1. 4H-tin disulfide in P63mc, hexagonal, sheet, 2 layers: PBE+D3(BJ) average distance from each atom to its closest neighbor 2.586 Å, distance between the outermost atomic planes 8.816 Å, avg. interlayer spacing 5.848 Å
2. intermetallic TiVFe2(110) in P4/mmm, tetragonal, 4.1 Å film: PBEsol (remark: doubtful) net spin moment 0.08 μB per atom
3. wurtzite cadmium telluride in P63mc, hexagonal: HSE06 calculated band-gap energy 1.64 eV; vs observed: CdTe (P63mc): band gap = 1.47 eV (film, UV-Vis absorption)
4. zinc germanium nitride in R3m, rhombohedral: SevenNet-l3i5+D3(BJ) (machine-learned potential) (remark: without LO-TO splitting) highest phonon wavenumber at q = 0 (without LO–TO splitting) 770 cm^-1; vs observed: ZnGeN2 (Pna21): highest zone-centre phonon = 785.9 cm⁻¹ (single crystal, polarized micro-Raman)
5. Ta3B2 in P4/mbm, neutral Ta vacancy (12-fold site), 30-atom cell, B-rich: r2SCAN (remark: doubtful: it includes the strain energy of another functional's geometry) ΔE_f 2.31 eV
6. L12 Co3Ta(111) in Pm-3m, cubic, 10.4 Å film: PBEsol average distance from each atom to its closest neighbor 2.489 Å, film thickness t from the outermost nuclear positions 8.179 Å, separation of the closest pair of atoms 2.474 Å
7. ω-titanium(10-10), 14.5 Å film: PBEsol calculated band-gap energy 0.00 eV; vs observed: bulk Ti (P63/mmc): band gap = 0 eV (a metal, no gap)
8. vanadium molybdenum nitride (VMoN2) in P-6m2, hexagonal, Ru(Mo), 1 in 8: r2SCAN+SOC (remark: doubtful: it includes the strain energy of another functional's geometry) substitution energy E_sub 1.92 eV